Computed values

TiSiC2 (P-4m2, no. 115) / PET-OMAD-S (machine-learned potential) / average volume per atom: 11.6 A^3/atom
ordered Mg0.5Zn0.5O (P4/mmm, no. 123), +0.8% equibiaxial strain in (110) / PBEsol / average volume per atom: 9.6 A^3/atom
CaAl2Si2 (P-3m1), on the lattice of SrAl2Si2 / PBEsol (remark: doubtful) / in-plane Drude plasma frequency: 1.981 eV
alpha-CsCl, P = 4.5 GPa / PET-OMAD-S (machine-learned potential) / bulk modulus B_0: 40 GPa; vs experiment: CsCl (Pm-3m) at ambient pressure: bulk modulus = 17.1 GPa (piston volume)
LaSn2Pb (P4/mmm, no. 123) / PET-OMAD-S (machine-learned potential) / bulk modulus B_0: 54 GPa
zinc blende AlAs / HSE06 / calculated VBM–CBM gap: 2.12 eV; vs experiment: band gap = 2.15 eV (300 K)
WRu2 (I4/mmm) / r2SCAN / density: 14.87 g/cm³ / average nearest-neighbour interatomic distance: 2.685 Å / cell parameter a: 2.727 Å / cell length c: 11.59 Å / average of the 12 shortest interatomic distances from the W site: 2.751 Å
LaMo2B2 (I4/mmm, no. 139) / optB88-vdW / average volume per atom: 15.8 A^3/atom
B3N2P (I-4m2, no. 119) / LDA / CBM effective mass: 0.41 m0
LaAl2Sb2 (P-3m1, no. 164), constrained to the LaAl2Ge2 lattice / r2SCAN / DOS within ~0.2 eV of E_F: 0.561 states/eV per atom / orientationally averaged unscreened plasma frequency: 5.222 eV / in-plane Drude plasma frequency: 5.513 eV / unscreened plasma frequency along c: 4.584 eV / (ρλ)_avg over directions: 12.93 10⁻¹⁶ Ω m² / basal-plane resistivity scaling figure of merit (ρ_0λ): 11.72 10⁻¹⁶ Ω m²
A15 Mo3Si (Pm-3n, no. 223) / PET-OMAD-S (machine-learned potential) (remark: without LO-TO splitting) / highest optical phonon frequency at Γ: 340 1/cm
B8P7N (P3m1, no. 156) / PET-OMAD-S (machine-learned potential) (remark: doubtful) / mean κ_lat (T = 300 K): 185.1 W/mK / phonon thermal conductivity κ_ph in the plane normal to c at 300 K: 179.2 W/mK / lattice thermal conductivity parallel to c (300 K): 196.8 W/mK / average lattice thermal conductivity of the isotopically pure crystal at 300 K: 196.3 W/mK
MgCdSe2 (R3m) / vdW-DF-C09 / average volume per atom: 27.8 A^3/atom
perovskite KMgF3 (Pm-3m, no. 221), P = 6 GPa / HSE06@PBE / calculated VBM–CBM gap: 10.11 eV
Lu (P63/mmc, no. 194), +3% equibiaxial strain in (0001) / r2SCAN / lowest q = 0 optical phonon frequency ν_opt (minus sign if imaginary): 70.59 1/cm / 300 K lattice-scattering resistivity in the basal plane: 64.30 μΩ-cm / e-ph resistivity at 300 K (I ∥ c): 29.05 μΩ-cm / e-ph coupling constant: 0.558 / electron mean free path λ (300 K): 2.631 nm; vs experiment: unstrained Lu (P63/mmc): resistivity = 76.6 μΩ cm (in the basal plane, 295 K, handbook value), resistivity = 34.7 μΩ cm (single crystal, along c, 298 K), electron–phonon coupling constant = 0.31
A15 V3Sn / PBE / DOS within ~0.2 eV of E_F: 1.469 states/eV per atom
L21 TiPd2Sn / r2SCAN / density: 9.498 g/cm³ / average nearest-neighbour interatomic distance: 2.782 Å / cell parameter a: 6.426 Å / average of the 8 shortest interatomic distances from the Pd site: 2.782 Å; vs experiment: a = 6.335 Å (cubic MnCu2Al-type full Heusler, 300 K, powder XRD)
wurtzite BP (P63mc), at 2 GPa / GFN1-xTB (tight binding) / calculated VBM–CBM gap: 2.57 eV; vs experiment: BP (F-43m) at ambient pressure: band gap = 2.0 eV (300 K)
3C-SiC (F-43m, no. 216), +3% uniaxial strain parallel to [111] / vdW-DF-cx / calculated VBM–CBM gap: 1.23 eV; vs experiment: unstrained SiC (cubic, F-43m): band gap = 2.39 eV (300 K)
L12 Pd3Au (Pm-3m) / PBEsol (remark: doubtful) / DOS within ~0.4 eV of E_F: 1.363 states/eV per atom
WIr2Al (P4/mmm, no. 123) / r2SCAN / DOS within ~0.2 eV of E_F: 0.211 states/eV per atom / average Fermi velocity: 8.842 10⁵ m/s / arithmetic mean of the Voigt and Reuss shear moduli: 180.2 GPa / modulus of elasticity (Hill average): 450.3 GPa / C11: 602.4 GPa / C12: 125.4 GPa
hcp Sc (P63/mmc, no. 194) / PBE / Debye characteristic temperature from elastic data: 359.9 K; vs experiment: Debye temperature = 345 K (calorimetric)
β-CdIn2Se4 (I-4, no. 82) / PBEsol / average volume per atom: 28.2 A^3/atom
sphalerite ZnSe, -1.6% uniaxial strain parallel to [001] / rev-vdW-DF2 / calculated VBM–CBM gap: 1.01 eV; vs experiment: unstrained ZnSe (F-43m): band gap = 2.58 eV (298 K, direct)